MS-PBEl predicts that HfIr$_{2}$In(100) surface (I4/mmm) (slab thickness = 6.4 Å) has an electron work function of 4.24 eV.
DD-r2SCANH gives a gallium atom occupying a zinc lattice site (Ga$_{Zn}$) in BeZnS$_{2}$ (I$\bar{4}$2d) (1 of 8 replaced) a theoretical widest gap in the density of states around E$_{F}$ of 2.646 eV and a theoretical E$_{LUMO}$ − E$_{HOMO}$ of 0.000 eV.
HSE06 predicts that a nanosheet of MnAsS$_{4}$ has an electron work function of 5.70 eV.
HSE06 predicts that Ge$_{4}$SSe$_{3}$ (P2$_{1}$/m) has a theoretical band-gap energy of 1.50 eV. Experimentally, GeS0.25Se0.75 (alloy, Pnma) has a band gap of 1.27 eV (nanostructure, diffuse reflectance).